Task: estimate the MACE-MPA-0 (machine-learned potential) result for tetragonal Hf<sub>5</sub>Mn<sub>4</sub>Co in No. 123.
Answer: formation enthalpy -0.24 eV per atom

Q: What does rVV10 give for InSe in P63/mmc (started as wurtzite)?
A: The N(E) within ~0.2 eV of E<sub>F</sub> is 0.563 states/eV per atom, the Fermi velocity averaged over the Fermi surface is 5.655 10⁵ m/s, the elastic stiffness c11 is 33.14 GPa, the elastic stiffness c12 is 47.33 GPa, the elastic stiffness c13 is 23.61 GPa and the elastic stiffness c33 is 85.65 GPa.

Task: estimate the r²SCAN+D3(BJ) result for trigonal HfTaSnTe<sub>6</sub> in No. 156 (ε_[1-100] = +1.5%, uniaxial).
Answer: volume 30.4 Å³/atom

Q: What does PBEsol give for orthorhombic Al<sub>5</sub>NPAs<sub>3</sub> in No. 44?
A: The formation enthalpy is -0.49 eV per atom.

Task: estimate the HSE06 result for hexagonal Ni<sub>2</sub>AgCuIn<sub>2</sub> in No. 187.
Answer: volume 15.5 Å³/atom

Q: What does HSE06 give for In2TaPO8 in Cmmm (at 6 GPa)?
A: The a is 6.460 angstrom, the unit cell dimension b is 6.642 angstrom, the c is 6.002 angstrom, the ρ is 7.344 g/cc, the mean nearest-neighbor separation is 1.822 angstrom and the In-site bond length averaged over the 6 nearest neighbours is 2.116 angstrom.

Q: What does HSE06 give for tetragonal V<sub>2</sub>MoAl in No. 131 (ε_[110] = -1.5%, uniaxial)?
A: The N(E) within ~0.2 eV of E<sub>F</sub> is 0.739 states/eV per atom.

Task: estimate the LAK result for monoclinic Ag<sub>2</sub>CaI<sub>4</sub> in No. 12 (remark: doubtful: it includes the strain energy of another functional's geometry).
Answer: formation enthalpy -1.15 eV per atom

Q: What does r²SCAN+rVV10 give for monoclinic W<sub>2</sub>N<sub>3</sub>Br<sub>3</sub> in No. 6 (constrained to the W<sub>2</sub>N<sub>3</sub>I<sub>3</sub> lattice)?
A: The mean nearest-neighbor separation is 2.216 angstrom and the average distance from the Br site to its first coordination shell is 3.118 angstrom.

Q: What does WC give for Nb3Au in Pm-3n (-3.6% biaxial strain in the (001) plane)?
A: The N(E) within ~0.2 eV of E<sub>F</sub> is 1.333 states/eV per atom.

Q: What does HSE06 give for triclinic Al<sub>6</sub>PAs<sub>2</sub>Sb<sub>3</sub> in No. 1 (constrained to the Ga<sub>6</sub>PAs<sub>2</sub>Sb<sub>3</sub> lattice)?
A: The computed E<sub>g</sub> is 1.37 eV.

Task: estimate the SevenNet-0+D3(BJ) (machine-learned potential) result for triclinic C<sub>46</sub>H<sub>44</sub>N<sub>6</sub>O<sub>2</sub> in No. 2.
Answer: volume 8.7 Å³/atom
Measurements on it find a volume of 9.35 Å³/atom (100 K, diffraction).

Task: estimate the RPA@r²SCAN result for trigonal WSnS<sub>2</sub>Se<sub>2</sub> in No. 164 (remark: doubtful: it includes the strain energy of another functional's geometry).
Answer: formation enthalpy -0.40 eV per atom

Q: What does GFN1-xTB (tight binding) give for tetragonal In<sub>5</sub>P<sub>2</sub>As<sub>3</sub> in No. 119?
A: The G<sub>VRH</sub> is 17.90 GPa, the aggregate Young's modulus Y (VRH) is 48.72 GPa, the elastic stiffness c11 is 86.98 GPa, the elastic stiffness c12 is 37.88 GPa, the elastic stiffness c13 is 50.32 GPa and the elastic stiffness c33 is 75.45 GPa.

Task: estimate the MACE-MPA-0 (machine-learned potential) result for tetragonal ZrAlFe<sub>2</sub>Ir<sub>2</sub>Ga<sub>2</sub> in No. 115.
Answer: G<sub>VRH</sub> 67.67 GPa, aggregate Young's modulus Y (VRH) 180.0 GPa, elastic stiffness c11 275.6 GPa, elastic stiffness c12 95.25 GPa, elastic stiffness c13 152.1 GPa and elastic stiffness c33 237.6 GPa

Task: estimate the HSE06 result for cubic FeAl (iron monoaluminide) in No. 221 (+3% [001]/[110] shear strain).
Answer: computed E<sub>g</sub> 0.00 eV
As measured, unstrained FeAl (Pm-3m) has a band gap of 0 eV (metallic, no gap).